Simulation summary

Crystal, Space group, Functional, Cell volume per atom [Å³ per atom], expt.
NaCrOF2, C2/c, r2SCAN, 11, -
NaVN2, I-42d, r2SCAN, 13, -
As2BaPt2Sr, P63/mmc, r2SCAN, 25, -
NaOs2Si2, I4/mmm, r²SCAN+rVV10, 16, -
Cs2KOsO6, C2/m, r2SCAN, 19, -
CuMoSe2, Cm, r2SCAN, 19, -
BaCaO6Tc2, I4/mcm, r2SCAN, 12, -
STa, R-3m, PBE, 21, -
CsRbTe2, P-62m, r2SCAN, 52, -
Al7Ho2, C2/m, PBE, 19, -
Li4Fe3O8, P1, r²SCAN+U, 9, -
NaAlSe2, I4/mcm, r²SCANh, 23, NaAlSe2 (C2/c): volume 24.88 Å³/atom (diffraction)